Simulation summary

crystal; space group; system; theory; remark; result; observed
La2NbO4; P2/m; -; r2SCAN meta-GGA; -; formation energy -3.20 eV/atom; -
Nd2Tb4O8(O2); C2/c; -; r2SCAN meta-GGA; 4f moments left out; magnetic moment 0.00 μB/atom; -
Y2VTe5; C2/m; -; r2SCAN+rVV10; -; formation energy -1.07 eV/atom; -
CaV2O5; Pmmn; -; r2SCAN+U; -; bulk modulus B0 80 GPa; -
Cu3Co9O16; C222; -; r2SCAN+U; -; "shear modulus G 86 GPa; tensile modulus 227 GPa"; -
Y5Si2; C2/m; -; r2SCAN meta-GGA; the magnetic order is undecided; magnetic moment 0.06 μB/atom; -
Sr3Sc2O6; Cmcm; (111) facet; r2SCAN meta-GGA; -; γ_surf 0.85 J/m2; -
CrS; Fm-3m; -; r2SCAN meta-GGA; -; bulk modulus B0 97 GPa; -
alpha-SnSe; Pnma; spin polarisation off; r2SCAN+rVV10; -; atomic volume 27.2 A^3/atom; SnSe (Fm-3m): volume = 27.27 Å³/atom (diffraction)
MnRhO2(SeO3); P21/c; -; r2SCAN+U+rVV10; -; "density 5.84 g/cm^3; energy above the convex hull of competing phases 30 meV/atom"; -
AgAlGe2As4; I-4; -; r2SCAN meta-GGA; -; "density 5.12 g/cm^3; E_coh per atom 3.34 eV/atom"; -
BeNi4Al6SiO16; I-42d; -; r2SCAN meta-GGA; -; "maximum on-site magnetic moment 1.62 μB; μ_0M_s 0.00 T; energetic preference for ferromagnetism over the lowest-lying alternative ordering -6 meV per magnetic atom"; -
SnSb2Se3S; P2_1/m; -; r2SCAN+rVV10; -; atomic volume 27.2 A^3/atom; -
zincblende MnN; -; (331) facet, spin polarisation off; DFT (PBEsol); -; γ_surf 1.70 J/m2; -
SnTa2O6; C2/c; -; r2SCAN meta-GGA; -; "density 8.20 g/cm^3; E_coh per atom 6.77 eV/atom"; -
Ti2Se5; C2/m; -; r2SCAN+rVV10; -; "density 5.06 g/cm^3; energy above the convex hull of competing phases 19 meV/atom; E_coh per atom 4.43 eV/atom"; -